Simulation summary

[GGA-PBE] Ba₂HfNbO₆ [P4/mmm]: volume = 14.5 Å^3/atom
[PBE+D3(BJ)] ReS₃SeW [P3m1]: volume = 17.9 Å^3/atom
[SevenNet-0 (machine-learned potential)] Hf5CN4 [R-3m]: Hill shear modulus = 103.9 GPa, Young's modulus (Voigt–Reuss–Hill average) = 275.9 GPa, C11 = 403.3 GPa, C12 = 194.2 GPa, C13 = 209.8 GPa, C33 = 373.1 GPa
[rVV10] PbCdSeTe [R3m]: Hill shear modulus = 4.20 GPa, Young's modulus (Voigt–Reuss–Hill average) = 11.86 GPa, C11 = 37.63 GPa, C12 = 20.18 GPa, C13 = 16.39 GPa
[PBEsol+SOC] ClTl [Fm3̄m]: volume = 31.5 Å^3/atom; vs expt.: ClTl (Pm-3m): volume 29.68 Å³/atom (diffraction)
[LDA] SnZrNb2S8 [P3m1], +1.6% biaxial strain in the (0001) plane, other dimensions held: average DOS within approximately ±0.4 eV of the Fermi level = 0.368 states/eV per atom
[r²SCAN] ScAl2InO6 [R3]: ΔH_f = -3.07 eV atom⁻¹
[PBE+D3(BJ)] S₃SeSn₂ [P3m1], -1.5% (112̄0) biaxial strain: length of lattice vector a = 3.672 Å, c = 11.62 Å, crystallographic density D_x = 4.996 g/cm3, average nearest-neighbor distance = 2.590 Å, shortest Se–X distance (X in the first shell) = 2.672 Å, maximum distance from Se to its first-shell neighbors = 2.688 Å
[SevenNet-0 (machine-learned potential)] BiO₆ScSn₂ [Amm2] (remark: without LO-TO splitting): ω_max(Γ) = 581 cm-1
[HSE06@PBE] GaIn₃Se₄ [P3m1]: computed smallest direct gap = 0.987 eV
[GGA-PBE] CoRu₂ [P6̄2m]: average DOS within approximately ±0.2 eV of the Fermi level = 1.247 states/eV per atom
[GGA-PBE] GeMgO₇Si₂ [C2], at the lattice parameters of MgSnSi₂O₇: computed smallest direct gap = 2.678 eV
[PBE+D3(BJ)] AlB₅P₆ [Amm2]: length of lattice vector a = 6.831 Å, cell length b = 3.280 Å, c = 17.50 Å, crystallographic density D_x = 2.261 g/cm3, average nearest-neighbor distance = 1.882 Å, shortest B–X distance (X in the first shell) = 1.787 Å
[PET-MAD-S 1.6 (machine-learned potential)] Si₂TiV [Cmmm]: volume = 13.6 Å^3/atom
[GFN1-xTB (tight binding)] h-BN [P63/mmc], +2% uniaxial strain along [11-20]: conduction-band effective mass = 0.72 m_0
[PET-OMAD-S (machine-learned potential)] Heusler AlRu₂Ta: ΔH_f = -0.71 eV atom⁻¹